Simulation summary

- TaS₂, ultrathin sheet, isotropic in-plane strain of +2.4%: PET-OMAD-S (machine-learned potential) (remark: without LO-TO splitting) highest-frequency Γ mode without LO–TO splitting 374 1/cm
- tetragonal CuO (P4/nmm): r2SCAN+rVV10 density ρ 5.808 g/cc, mean NN distance 1.929 Å, a-axis lattice constant 3.817 Å, lattice constant c 3.123 Å, average distance from the Cu site to its 4 nearest neighbors 1.929 Å [lab value: CuO (C2/c): density 6.45 g/cm³ (298 K)]
- MgCu2 (Fd-3m): SevenNet-0 (machine-learned potential) volume per atom 14.4 Å^3/atom [lab value: volume 14.42 Å³/atom (diffraction)]
- Ga3PAsSb (P3m1): GGA-PBE (remark: doubtful: it includes the strain energy of another functional's geometry) E_form -0.25 eV atom⁻¹
- monoclinic GeSiN₂O (Cm), (100) in-plane biaxial strain of -2.4%, no out-of-plane cell relaxation: GGA-PBE strain energy 14.29 meV per atom, average of the two in-plane principal stresses (tension taken as positive) -6.939 GPa
- bcc Fe: GGA-PBEsol total magnetic moment per atom 2.09 Bohr magnetons per atom [lab value: saturation moment per atom 2.22 μB (bulk)]
- tetragonal Fe₂Co₅ (I4/mmm), (001) in-plane biaxial strain of -1.5%, no out-of-plane cell relaxation: PET-OMat-S (machine-learned potential) strain energy 4.939 meV per atom, average of the two in-plane principal stresses (tension taken as positive) -4.565 GPa
- hexagonal FeNbSe₄ (P6̄m2): GGA-PBE (remark: doubtful: the run may have ended in a false, metastable or unconverged electronic or spin state) total magnetic moment per atom 0.00 Bohr magnetons per atom
- hexagonal BP (P6̄m2), WC-type before relaxation: PBE+D3(BJ) volume per atom 10.0 Å^3/atom [lab value: BP (F-43m): volume 11.77 Å³/atom (diffraction)]
- orthorhombic RbPbI₂Br (Pmmm): GGA-PBEsol (remark: doubtful) electron band mass 0.49 mₑ
- cubic Ti₃LaB (Pm3̄m): DFT-LDA volume per atom 17.0 Å^3/atom
- rhombohedral MnSnTi₂O₆ (R3): GGA-PBE (remark: doubtful: it includes the strain energy of another functional's geometry) E_form -2.22 eV atom⁻¹